GaGe2SbS5, freestanding sheet by PBE (remark: doubtful) → E_vac − E_VBM 5.17 eV
Al6PAs2Sb3 (P3m1) by r²SCAN → electron band mass 0.37 mₑ
Pb2FeTaO6 (Fm-3m, cubic), +3% uniaxial strain along [111] by r2SCAN0 (remark: not the ground state) → max. atomic spin moment m_s 4.317 μ_B; vs observed: unstrained Pb2FeTaO6 (alloy, R3m): ordered moment 3.08 μB (for Fe, 10 K, neutron powder diffraction)
chalcopyrite AgGaSe2, +1.6% uniaxial strain along [100] by PBE0@PBE → calculated bandgap energy 1.90 eV; vs observed: unstrained AgGaSe2 (chalcopyrite, I-42d): band gap 1.85 eV
FeRu (P4/mmm, tetragonal), -1% uniaxial strain along [100] by PBE (remark: doubtful) → frequency of the lowest Γ-point optical mode (negative values denote imaginary frequencies) 118.9 1/cm
HfZrGe2O8 (I-4, tetragonal), +2% biaxial strain in the (001) plane by HSE06@PBE → calculated bandgap energy 5.57 eV
TaNbO5 (Cmcm, orthorhombic), at 4 GPa by SevenNet-0 (machine-learned potential) → mean atomic volume 18.9 Å3/atom
LaBi (Fm-3m) by PBE → mean atomic volume 37.0 Å3/atom
Ge8S3Se4Te (Pm) by rev-vdW-DF2 → calculated bandgap energy 0.69 eV
In4Se3S (P-6m2, hexagonal) by LDA (remark: doubtful: the gap is so narrow that the bands may be crossed or inverted) → calculated bandgap energy 0.10 eV
Mn4O3F9 (C2, monoclinic) by r²SCAN → max. atomic spin moment m_s 3.560 μ_B
Ba2ZrTiO6 (Pmm2, orthorhombic), started as Pmm2 by HSE06 → calculated direct band gap 4.247 eV
CoMn3Te4 (P-3m1, trigonal) by PBE (remark: not the ground state) → magnetization M 1.64 μB per atom
InGaSe2 (P63mc) by PBE+D3(BJ) → hole effective mass (harmonic mean over directions) 0.141 mₑ, Voigt–Reuss–Hill shear modulus 16.15 GPa, VRH-averaged elastic modulus E 40.67 GPa, stiffness matrix element C11 74.12 GPa, stiffness matrix element C12 21.63 GPa
LiBaGaF6 (P-31c, trigonal) by LAK → calculated bandgap energy 6.77 eV
Ni5Pd (P-3m1, trigonal) by PBE → magnetization M 0.59 μB per atom